Calculated properties

Na3InThO5 (space group Cm) was studied in DFT-HSE06, where its theoretical Eg equals 4.0 eV. Within DFT-r2SCAN, Cs2LiYSb2 (space group No. 115) is found to have a theoretical Eg of 1.8 eV. Within DFT-HSE06, GdY2H5 (space group No. 119) is found to have a theoretical Eg of 0.0 eV. delta-ZnCl2 was studied in DFT-HSE06, where its theoretical Eg equals 5.6 eV. Ag2PS3 (space group No. 12) was studied in r2SCANh, where its theoretical Eg equals 2.1 eV. TaIrGe (space group F-43m) was studied in DFT-HSE06, where its theoretical Eg equals 1.6 eV. In the lab, it shows a band gap of 1.64 eV (cubic half-Heusler (LiAlSi-type), ceramic, 300 K, UV-vis diffuse reflectance). Hf2TiN4 (space group No. 160) was studied in DFT-HSE06, where its theoretical Eg equals 2.2 eV. Within DFT-HSE06, Pb3Cl5F (space group No. 44) is found to have a theoretical Eg of 4.3 eV. Within DFT-HSE06, KAg2SbS4 (space group No. 121) is found to have a theoretical Eg of 1.3 eV. MnBrCl (space group Pmn21) was studied in DFT-HSE06, where its theoretical Eg equals 4.3 eV. Cs2Ag2ZnP2 (space group No. 12) was studied in DFT-HSE06, where its theoretical Eg equals 2.5 eV. BeNi2O5 (space group No. 156) was studied in r2SCAN+rVV10, where its theoretical Eg equals 0.9 eV. Within G0W0 with spin-orbit coupling, Lu3Au3Sb4 (space group No. 220) is found to have a theoretical Eg of 0.9 eV. Within DFT-PBE, CePt2Si2 (space group No. 129) is found to have a theoretical Eg of 0.0 eV. Experiment gives it a band gap of 0 eV (CaBe2Ge2 type, a metal, no gap). Within DFT-HSE06, Y3ScO6 (space group R-3) is found to have a theoretical Eg of 6.2 eV. Within DD-r2SCANH, LiBeCl3 (space group C2221) is found to have a theoretical Eg of 9.9 eV. SrIn2Te2Cl2 (space group P3m1) was studied in DD-r2SCANH with spin-orbit coupling, where its theoretical Eg equals 2.3 eV. quartz-type BPO4 (space group P3121) was studied in DFT-HSE06, where its theoretical Eg equals 9.4 eV. Rb2PbBi2 (space group Ibam) (no spin) was studied in DFT-r2SCAN, where its theoretical Eg equals 0.2 eV. Within DD-RSH-CAM with spin-orbit coupling, Na6BiH2Br (space group No. 123) is found to have a theoretical Eg of 1.2 eV. Within DFT-r2SCAN, BaZrF6 (space group Cmme) is found to have a theoretical Eg of 7.2 eV. Within DFT-HSE06, chalcopyrite ZnSiSb2 is found to have a theoretical Eg of 1.2 eV. Within r2SCAN+rVV10, TlAlAs2O6 (space group No. 149) is found to have a theoretical Eg of 3.5 eV. Within r2SCAN+rVV10, CsCuZrTe3 (space group P2/m) is found to have a theoretical Eg of 0.0 eV. TlSrF5 (space group No. 123) was studied in DFT-r2SCAN, where its theoretical Eg equals 2.3 eV. Within DFT-PBE, Os7ZnB2 (space group No. 164) is found to have a theoretical Eg of 0.0 eV. Within DD-r2SCANH with spin-orbit coupling, Ba2CdO2S (space group No. 160) is found to have a theoretical Eg of 3.8 eV. Within DFT-HSE06, CrB2O6 (space group I41) is found to have a theoretical Eg of 4.1 eV. Within DFT-HSE06, BiCl3 (space group No. 2) is found to have a theoretical Eg of 4.1 eV. Within r2SCAN+U, TiRuF8 (space group No. 14) is found to have a theoretical Eg of 1.3 eV. Within DFT-HSE06, La3ThO5N (space group No. 6) is found to have a theoretical Eg of 3.9 eV. Within DFT-r2SCAN, Hf3Co2RuSn3 (space group No. 189) is found to have a theoretical Eg of 0.0 eV.